r2SCAN run on Cs2Rb2OBr2 (No. 139) finished: unit-cell parameter a = 5.515 angstrom, lattice parameter c = 17.98 angstrom
r2SCAN run on ScZr4N4 (I4/m) finished: unit-cell parameter a = 7.265 angstrom, lattice parameter c = 4.571 angstrom
r2SCAN run on Sc2PtPd (No. 123) finished: unit-cell parameter a = 4.628 angstrom, lattice parameter c = 3.317 angstrom
HSE06 run on Tl2ZrSe3 (No. 11) finished: unit-cell parameter a = 8.199 angstrom, length of lattice vector b = 3.945 angstrom, lattice parameter c = 10.97 angstrom, theoretical density = 6.949 g/cm3, mean NN distance = 2.798 angstrom, interaxial angle β in the conventional cell = 96.88 deg
r2SCAN run on Zr3TaN2 (Cmcm) finished: unit-cell parameter a = 7.681 angstrom, length of lattice vector b = 7.393 angstrom, lattice parameter c = 6.488 angstrom, theoretical density = 8.702 g/cm3, mean NN distance = 2.200 angstrom, smallest interatomic separation = 2.135 angstrom
PBEsol run on Ca2MgAg4Al3 (No. 115) finished: unit-cell parameter a = 4.348 angstrom, lattice parameter c = 11.04 angstrom
HSE06 run on SnGe3O8 (No. 12), Fe-on-Ge substitution (Fe_{Ge}) (site 2 of 2), 1 of 9 replaced finished: unit-cell parameter a = 9.018 angstrom, length of lattice vector b = 5.872 angstrom, lattice parameter c = 4.536 angstrom, mean dopant–neighbour distance over the 6 closest atoms = 1.921 angstrom, relative change in volume per atom = 0.897 %
r2SCAN run on Au7Ag3 (No. 12) (remark: doubtful: the k-mesh, or the interpolation on it, may be too coarse) finished: unit-cell parameter a = 14.80 angstrom, length of lattice vector b = 4.068 angstrom, lattice parameter c = 5.895 angstrom, interaxial angle β in the conventional cell = 100.4 deg
r2SCAN run on Ca2Pt3InAl4 (No. 115), Zn-on-In substitution (Zn_{In}), 1 of 4 replaced finished: unit-cell parameter a = 4.238 angstrom, lattice parameter c = 10.77 angstrom, mean dopant–neighbour distance over the 8 closest atoms = 2.746 angstrom, relative change in volume per atom = -1.094 %
PBEsol run on Zn2VFe3O8 (R-3m) (remark: doubtful) finished: unit-cell parameter a = 5.920 angstrom, lattice parameter c = 14.46 angstrom
r2SCAN run on Ag2HgSnSe4 (Pmn21) finished: unit-cell parameter a = 8.464 angstrom, length of lattice vector b = 7.503 angstrom, lattice parameter c = 7.102 angstrom [expt.: a = 8.461, b = 7.34, c = 6.99 Å (diffraction, on the paper's own axes)]
HSE06 run on zircon-type scandium vanadate (No. 141), Sb-on-Sc substitution (Sb_{Sc}), 1 of 6 replaced finished: unit-cell parameter a = 6.836 angstrom, lattice parameter c = 6.137 angstrom, mean dopant–neighbour distance over the 8 closest atoms = 2.327 angstrom, relative change in volume per atom = 2.481 %
r2SCAN run on BaMg2Si2 (No. 139) finished: unit-cell parameter a = 4.655 angstrom, lattice parameter c = 11.01 angstrom [expt.: a = 4.65, c = 11.09 Å (diffraction)]
r2SCAN run on CoPtPdCu (No. 99), Fe-on-Co substitution (Fe_{Co}), 1 of 8 replaced finished: unit-cell parameter a = 2.735 angstrom, lattice parameter c = 7.143 angstrom, mean dopant–neighbour distance over the 12 closest atoms = 2.662 angstrom, relative change in volume per atom = 0.431 %
PBEsol run on PuNiC2 (No. 38), S-on-C substitution (S_{C}), with 12.5% sulfur finished: unit-cell parameter a = 3.593 angstrom, length of lattice vector b = 4.587 angstrom, lattice parameter c = 6.073 angstrom, mean distance between the dopant and the closest atom = 1.789 angstrom, relative change in volume per atom = 4.683 %
HSE06 run on GeSi3C3Sn (No. 5) finished: unit-cell parameter a = 10.62 angstrom, length of lattice vector b = 4.783 angstrom, lattice parameter c = 9.560 angstrom
HSE06 run on La2CoAlO6 (No. 148) finished: unit-cell parameter a = 5.363 angstrom, lattice parameter c = 13.03 angstrom, theoretical density = 7.059 g/cm3, mean NN distance = 2.012 angstrom, smallest interatomic separation = 1.896 angstrom
PBEsol run on CoPdNi3 (No. 44) finished: unit-cell parameter a = 2.542 angstrom, length of lattice vector b = 3.510 angstrom, lattice parameter c = 12.69 angstrom, theoretical density = 10.01 g/cm3, mean NN distance = 2.426 angstrom, average bond length from Co to its 12 closest atoms = 2.530 angstrom
r2SCAN run on W5Mo7 (No. 10) finished: unit-cell parameter a = 5.473 angstrom, length of lattice vector b = 4.466 angstrom, lattice parameter c = 7.736 angstrom
r2SCAN run on AlB3N4 (No. 160), As-on-N substitution (As_{N}) (site 2 of 4), with 25% arsenic finished: unit-cell parameter a = 2.919 angstrom, lattice parameter c = 29.19 angstrom, mean dopant–neighbour distance over the 3 closest atoms = 1.934 angstrom, relative change in volume per atom = 28.21 %
r2SCAN run on Ga3Al2N2P3 (No. 119) finished: unit-cell parameter a = 3.587 angstrom, lattice parameter c = 24.94 angstrom
r2SCAN run on RhPdCuIn (F-43m), Zn substituting for In, 25% Zn finished: unit-cell parameter a = 6.142 angstrom, mean dopant–neighbour distance over the 8 closest atoms = 2.592 angstrom, relative change in volume per atom = -2.757 %
r2SCAN run on NaLi2InF6 (No. 146), Zn-on-Li substitution (Zn_{Li}) (site 1 of 2), 1 of 8 replaced finished: unit-cell parameter a = 5.341 angstrom, lattice parameter c = 14.17 angstrom, mean dopant–neighbour distance over the 3 closest atoms = 1.982 angstrom, relative change in volume per atom = 0.823 %
r2SCAN run on B2 VRu (No. 221), Zn-on-vanadium substitution (Zn_{V}), 1 of 16 replaced finished: unit-cell parameter a = 2.985 angstrom, mean dopant–neighbour distance over the 8 closest atoms = 2.620 angstrom, relative change in volume per atom = -0.088 %